First-principles data

When B2 RuAl (+0.5% biaxial strain in the (110) plane) is calculated with PBEsol, the V/N is 13.3 A^3/atom. When unstrained RuAl (Pm-3m) is measured, the volume is 13.39 Å³/atom (diffraction).
We ran HSE06 on CoPt₃Si₈ [No. 65] and found that its V/N is 14.9 A^3/atom.
When Ge9C [R3m] (-0.8% uniaxial strain along [0001]) is calculated with GFN1-xTB (tight binding), the electronic density of states near the Fermi level (within about 0.2 eV) is 0.137 states/eV per atom, the strain energy is 0.558 meV/atom and the uniaxial normal stress (compression negative) is -0.922 GPa.
When CdHg4Se3Te2 [Imm2] (+1.6% biaxial strain in the (001) plane, other dimensions held) is calculated with PBEsol, the frequency of the lowest Γ-point optical mode (negative values denote imaginary frequencies) is 19.84 1/cm.